orthorhombic zinc silicon nitride in Pna2₁, No. 33, -3% axial strain in the [010] direction by PBEsol => computed bandgap 3.44 eV
ordered Mg₀.₂₅Cd₀.₅Zn₀.₂₅Te in I-4, No. 82 by revPBE => computed bandgap 1.22 eV
B1 cadmium sulfide by LDA (VWN)+SOC => computed bandgap 0.00 eV; vs measured: CdS (wurtzite, P63mc): band gap 2.45 eV
lanthanum scandate in P3m1, No. 156 by HSEsol => computed bandgap 5.05 eV; vs measured: LaScO3 (Pnma): band gap 6.0 eV (onset of optical conductivity)